PBE+D3(BJ) predicts that PbZnSiS₄ in R3m (-1% (0001) biaxial strain) has a lattice constant a of 3.511 Å, a lattice constant c of 42.96 Å, a density of 4.659 g/cm³, a mean distance to the nearest neighbour of 2.407 Å, a shortest distance from Zn to its first shell of neighbours of 2.229 Å and a longest distance from Zn to its first shell of neighbours of 2.452 Å. PBEsol gives Pd₃Ni₅ in Pm (+1.2% (001) biaxial strain) a lattice constant a of 4.535 Å, a lattice constant b of 2.646 Å, a lattice constant c of 8.241 Å, a density of 10.29 g/cm³, a mean distance to the nearest neighbour of 2.477 Å and a shortest distance from Pd to its first shell of neighbours of 2.530 Å. PBEsol predicts that CuInW₂O₈ in P2 (ε_[001] = -1%, uniaxial) has a lattice constant a of 4.799 Å, a lattice constant b of 5.813 Å, a lattice constant c of 4.936 Å, a density of 8.130 g/cm³, a mean distance to the nearest neighbour of 1.896 Å and a shortest distance from Cu to its first shell of neighbours of 2.054 Å. PBE+U predicts that InMn₇O₁₂ in C2/m has a lattice constant a of 10.43 Å, a lattice constant b of 7.708 Å, a lattice constant c of 7.433 Å and a β of the conventional cell of 134.1 °. PBE gives GaAl₂AsSb₂ in P3m1 (+1% (11-20) biaxial strain) a lattice constant a of 4.314 Å, a lattice constant c of 10.60 Å, a density of 4.330 g/cm³, a mean distance to the nearest neighbour of 2.597 Å, a shortest distance from Ga to its first shell of neighbours of 2.658 Å and a longest distance from Ga to its first shell of neighbours of 2.697 Å. PBE gives wurtzite MgTe (-1.5% (0001) biaxial strain) a lattice constant a of 4.537 Å, a lattice constant c of 7.593 Å, a density of 3.727 g/cm³, a mean distance to the nearest neighbour of 2.797 Å, a shortest distance from Te to its first shell of neighbours of 2.797 Å and a longest distance from Te to its first shell of neighbours of 2.817 Å. When unstrained MgTe (wurtzite, P63mc) is measured, a = 4.54, c = 7.39 Å (298 K) and the density is 3.85 g/cm³. PBE gives Ta4Pt3Ni9 in P-6m2 a lattice constant a of 5.388 Å and a lattice constant c of 8.514 Å. PBEsol predicts that FeMn₃Zn₄ in P4/mmm (+2% (001) biaxial strain) has a lattice constant a of 5.386 Å, a lattice constant c of 3.495 Å, a density of 7.900 g/cm³, a mean distance to the nearest neighbour of 2.580 Å, a shortest distance from Mn to its first shell of neighbours of 2.584 Å and a longest distance from Mn to its first shell of neighbours of 2.693 Å. PBE+U gives K₂Co₂O₃F₂ in Cm a lattice constant a of 11.15 Å, a lattice constant b of 8.331 Å, a lattice constant c of 6.697 Å and a β of the conventional cell of 90.60 °. PBE predicts that Ca2Pd3Ge in R-3m has a lattice constant a of 5.667 Å, a lattice constant c of 12.41 Å, a density of 6.812 g/cm³ and a mean distance to the nearest neighbour of 2.767 Å. As measured, it has a = 5.619, c = 12.167 Å (single crystal, single-crystal X-ray diffraction). PBE predicts that cinnabar-phase CdTe (+1.5% (0001) biaxial strain) has a lattice constant a of 4.668 Å, a lattice constant c of 10.30 Å, a density of 6.153 g/cm³, a mean distance to the nearest neighbour of 2.894 Å, a shortest distance from Te to its first shell of neighbours of 2.894 Å and a longest distance from Te to its first shell of neighbours of 2.900 Å. Experimentally, unstrained CdTe (F-43m) has a density of 5.854 g/cm³ (single crystal, 293 K). PBE predicts that InGaAsSb in Pmm2 has a lattice constant a of 4.361 Å, a lattice constant b of 4.393 Å, a lattice constant c of 6.232 Å, a density of 5.302 g/cm³ and a mean distance to the nearest neighbour of 2.627 Å. PBEsol gives ZrTi3MoN5 in R3m (-0.8% biaxial strain in the (0001) plane) a lattice constant a of 2.998 Å, a lattice constant c of 37.78 Å, a density of 6.789 g/cm³, a mean distance to the nearest neighbour of 2.122 Å, a shortest distance from Zr to its first shell of neighbours of 2.220 Å and a longest distance from Zr to its first shell of neighbours of 2.240 Å. rev-vdW-DF2 predicts that Ga₃AlB₂N₆ in Amm2 (at a pressure of 0.5 GPa) has a lattice constant a of 6.516 Å, a lattice constant b of 2.898 Å, a lattice constant c of 15.76 Å, a density of 3.815 g/cm³, a mean distance to the nearest neighbour of 1.637 Å and a shortest distance from Al to its first shell of neighbours of 1.770 Å. PBE gives Na2PtO2 in Immm (+0.5% uniaxial strain along [001]) a lattice constant a of 3.171 Å, a lattice constant b of 4.637 Å, a lattice constant c of 9.631 Å, a density of 6.403 g/cm³, a mean distance to the nearest neighbour of 2.180 Å and a shortest distance from O to its first shell of neighbours of 2.069 Å. Experiment gives Na2PtO2 (Immm) a = 3.119, b = 4.585, c = 9.588 Å (diffraction, on the paper's own axes). PBEsol gives MgZn5S4Te2 in P3m1 a lattice constant a of 3.970 Å, a lattice constant c of 19.86 Å, a density of 4.500 g/cm³, a mean distance to the nearest neighbour of 2.397 Å, a shortest distance from Te to its first shell of neighbours of 2.552 Å and a longest distance from Te to its first shell of neighbours of 2.771 Å.